First-principles data

Task: estimate the PET-OMat-S (machine-learned potential) result for GeS3Sn2 (P-3m1).
Answer: single-crystal elastic constant C44 45.47 GPa, Poisson's ratio (Hill) 0.285, longitudinal wave speed cL in a polycrystal 4.403 km/s, vt (polycrystal) 2.413 km/s and ΘD (elastic) 280.5 K

Q: What does DFT-PBE give for Au3O2Tl (P-3m1)?
A: The single-crystal elastic constant C44 is 0.57 GPa.

Task: estimate the PET-MAD-S 1.6+D3(BJ) (machine-learned potential) result for Al2InN5Sc2 (R-3m).
Answer: single-crystal elastic constant C44 149.5 GPa, Poisson's ratio (Hill) 0.218, longitudinal wave speed cL in a polycrystal 9.043 km/s, vt (polycrystal) 5.433 km/s and ΘD (elastic) 825.1 K

Task: estimate the SevenNet-0 (machine-learned potential) result for CsH6HfKO6 (R3).
Answer: single-crystal elastic constant C44 14.54 GPa, Poisson's ratio (Hill) 0.369, longitudinal wave speed cL in a polycrystal 3.139 km/s, vt (polycrystal) 1.430 km/s and ΘD (elastic) 208.3 K

Task: estimate the PET-OMat-S (machine-learned potential) result for Li5Cl4Br (I4/mmm).
Answer: single-crystal elastic constant C44 23.78 GPa

Q: What does DFT-PBEsol give for palladium sulfide (P4_2/mmc)?
A: The single-crystal elastic constant C44 is 12.81 GPa, the Poisson's ratio (Hill) is 0.417, the longitudinal wave speed cL in a polycrystal is 4.771 km/s, the vt (polycrystal) is 1.797 km/s and the ΘD (elastic) is 230.1 K.

Q: What does PET-OMat-S (machine-learned potential) give for Co12Mo2NbTa (P-6m2)?
A: The single-crystal elastic constant C44 is 102.9 GPa, the Poisson's ratio (Hill) is 0.284, the longitudinal wave speed cL in a polycrystal is 6.055 km/s, the vt (polycrystal) is 3.328 km/s and the ΘD (elastic) is 485.9 K.

Q: What does SevenNet-0 (machine-learned potential) give for HgS2Se2Zn3 (P3m1)?
A: The single-crystal elastic constant C44 is 17.26 GPa, the Poisson's ratio (Hill) is 0.339, the longitudinal wave speed cL in a polycrystal is 3.886 km/s, the vt (polycrystal) is 1.917 km/s and the ΘD (elastic) is 223.4 K.

Q: What does DFT-PBE give for Bi2PdPtSc2 (R3m) (remark: doubtful)?
A: The single-crystal elastic constant C44 is 34.67 GPa, the Poisson's ratio (Hill) is 0.321, the longitudinal wave speed cL in a polycrystal is 3.849 km/s, the vt (polycrystal) is 1.976 km/s and the ΘD (elastic) is 230.4 K.

Q: What does PET-OMat-S (machine-learned potential) give for GeTe2Zn (P4/mmm)?
A: The single-crystal elastic constant C44 is 21.67 GPa, the Poisson's ratio (Hill) is 0.256, the longitudinal wave speed cL in a polycrystal is 3.556 km/s, the vt (polycrystal) is 2.037 km/s and the ΘD (elastic) is 228.8 K.

Task: estimate the PET-OMAD-S (machine-learned potential) result for ILaS4Sc2 (P4/mmm).
Answer: single-crystal elastic constant C44 6.17 GPa, Poisson's ratio (Hill) 0.382, longitudinal wave speed cL in a polycrystal 4.452 km/s, vt (polycrystal) 1.946 km/s and ΘD (elastic) 210.7 K

Q: What does MACE-MPA-0 (machine-learned potential) give for ordered In0.5Ga0.5N (R-3m)?
A: The single-crystal elastic constant C44 is 93.12 GPa, the Poisson's ratio (Hill) is 0.287, the longitudinal wave speed cL in a polycrystal is 6.268 km/s, the vt (polycrystal) is 3.425 km/s and the ΘD (elastic) is 506.7 K.

Task: estimate the DFT-PBEsol result for cubic cesium lead chloride (Pm-3m).
Answer: single-crystal elastic constant C44 4.72 GPa, Poisson's ratio (Hill) 0.324, longitudinal wave speed cL in a polycrystal 3.029 km/s, vt (polycrystal) 1.548 km/s and ΘD (elastic) 157.2 K
Measurements on it find a C44 of 5.04 GPa (by ultrasound), a Poisson's ratio of 0.373 (cubic perovskite, single crystal, 323 K, isotropic Hill average from single-crystal elastic constants, ultrasonic pulse), a longitudinal speed of sound of 2.594 km/s (cubic perovskite, 323 K, isotropic Hill average from single-crystal constants, pulse ultrasonic elastic constants), a transverse speed of sound of 1.166 km/s (cubic perovskite, 323 K, isotropic Hill average from single-crystal constants, pulse ultrasonic elastic constants) and a Debye temperature of 119 K (cubic perovskite, 323 K, from elastic constants, from Hill average velocities, pulse ultrasonic elastic constants).

Q: What does PET-OMat-S (machine-learned potential) give for GeNb2 (P-3m1)?
A: The single-crystal elastic constant C44 is 46.25 GPa, the Poisson's ratio (Hill) is 0.408, the longitudinal wave speed cL in a polycrystal is 4.970 km/s, the vt (polycrystal) is 1.961 km/s and the ΘD (elastic) is 250.2 K.

Task: estimate the PET-OMat-S (machine-learned potential) result for Sc2In2GaN5 (R3m).
Answer: single-crystal elastic constant C44 85.89 GPa, Poisson's ratio (Hill) 0.277, longitudinal wave speed cL in a polycrystal 6.875 km/s, vt (polycrystal) 3.819 km/s and ΘD (elastic) 556.5 K

Task: estimate the SevenNet-l3i5 (machine-learned potential) result for t-hafnium oxide.
Answer: single-crystal elastic constant C44 8.12 GPa and Poisson's ratio (Hill) 0.371
Experiment gives HfO2 (phase not stated) a Poisson's ratio of 0.2.